tetragonal BiOI (space group P4/nmm)
functional: optB88-vdW
remark: without LO-TO splitting
highest-frequency Γ mode without LO–TO splitting: 423 cm^-1

diamond cubic Si (space group Fd-3m)
functional: PBE+D3
remark: without LO-TO splitting
highest-frequency Γ mode without LO–TO splitting: 517 cm^-1
observed: highest zone-centre phonon 520.4 cm⁻¹ (diamond cubic, Raman spectroscopy)

InTe (space group Fm3̄m, #225)
functional: PET-OMat, harmonic, on a structure that the potential relaxed and DFT didn't
remark: without LO-TO splitting
highest-frequency Γ mode without LO–TO splitting: 68 cm^-1

perovskite YTiO3 (space group Pnma)
functional: revPBE
remark: without LO-TO splitting
highest-frequency Γ mode without LO–TO splitting: 492 cm^-1
observed: highest zone-centre phonon 650 cm⁻¹ (single crystal, 80 K, polarized Raman scattering)

Al₂Mg₃Si₃O₁₂ (space group Ia3̄d, #230)
functional: DFT-LDA
remark: without LO-TO splitting
highest-frequency Γ mode without LO–TO splitting: 1063 cm^-1

TiS₃ (space group P2₁/m, #11)
functional: AM05
remark: it relaxed far from the starting structure; without LO-TO splitting
highest-frequency Γ mode without LO–TO splitting: 551 cm^-1
observed: highest zone-centre phonon 556 cm⁻¹ (monoclinic, 300 K, Raman spectroscopy)

TiMnO₃-I
functional: PET-OMat, harmonic, on a structure that the potential relaxed and DFT didn't
remark: without LO-TO splitting
highest-frequency Γ mode without LO–TO splitting: 652 cm^-1
observed: highest zone-centre phonon 684 cm⁻¹ (ilmenite, ceramic, 300 K, Raman spectroscopy)

1T-PtS₂
functional: MS2
remark: without LO-TO splitting
highest-frequency Γ mode without LO–TO splitting: 341 cm^-1
observed: PtS2 (P-3m1): highest zone-centre phonon 343 cm⁻¹ (film, Raman)

Nb₂CAs MAX phase
functional: BLYP
remark: without LO-TO splitting
highest-frequency Γ mode without LO–TO splitting: 553 cm^-1

rutile ZnF₂ (space group P4₂/mnm, #136)
functional: r²SCAN0
remark: without LO-TO splitting
highest-frequency Γ mode without LO–TO splitting: 538 cm^-1
observed: highest zone-centre phonon 522 cm⁻¹ (rutile, single crystal, B2g mode)

LaVO4 (space group P21/c)
functional: PET-OMat, harmonic, on a structure that the potential relaxed and DFT didn't
remark: without LO-TO splitting
highest-frequency Γ mode without LO–TO splitting: 863 cm^-1
observed: highest zone-centre phonon 882 cm⁻¹ (single crystal, polarized Raman)

ZrSnS3 (space group Pnma)
functional: GGA-PBE
remark: without LO-TO splitting
highest-frequency Γ mode without LO–TO splitting: 319 cm^-1
observed: highest zone-centre phonon 331.5 cm⁻¹ (single crystal, 5 K, Raman)